Simulation summary

KCaF3 (space group Pm-3m) | PBEsol | density: 2.632 g/cm³ | mean distance to the nearest neighbour: 2.389 Å | lattice constant a: 4.412 Å | mean distance from the Ca site to its 6 nearest neighbours: 2.206 Å; vs measured: KCaF3 (Pnma): density 2.67 g/cm³ (single crystal, laser host, lightly Yb-doped)
Li3As (space group P63/mmc), +1% uniaxial strain along [0001] | PBEsol | calculated smallest direct gap: 1.637 eV
W₂MoN₃ (space group P-6m2) | PBEsol | volume: 10 Å³/atom
fcc Pt, under biaxial strain of -1.2% in the (001) plane | r²SCAN | density of states within about 0.2 eV of the Fermi level: 1.710 states/eV per atom | mean Fermi velocity: 4.401 10⁵ m/s | Drude plasma energy (mean over directions): 8.995 eV | Drude plasma energy (in the basal plane): 9.014 eV | Drude plasma energy (along c): 8.957 eV | resistivity times mean free path, ρλ (mean over directions): 3.601 10⁻¹⁶ Ω m²; vs measured: unstrained Pt (Fm-3m): plasma energy 6.6 eV (300 K, infrared Drude fit), plasma energy 5.15 eV (Drude fit by eye to infrared optical constants)
hexagonal WC (space group P-6m2), under biaxial strain of +2% in the (0001) plane | PBEsol (remark: without LO-TO splitting) | highest zone-center phonon frequency: 598 cm-1
delafossite CuInO₂, external pressure of 6 GPa | PBEsol | lattice constant a: 3.230 Å | lattice constant c: 17.22 Å | density: 6.734 g/cm³ | mean distance to the nearest neighbour: 1.891 Å | shortest distance from In to its first shell of neighbours: 2.147 Å | longest distance from In to its first shell of neighbours: 2.147 Å; vs measured: CuInO2 (delafossite, R-3m) at ambient pressure: a = 3.292, c = 17.388 Å
La4BiSb3 (space group Pm-3m) | PBEsol | volume: 34 Å³/atom
rock-salt NbC | PBE (remark: without LO-TO splitting) | highest zone-center phonon frequency: 518 cm-1; vs measured: zone-centre TO phonon 17 THz (zone-centre optical mode, TO and LO not distinguished)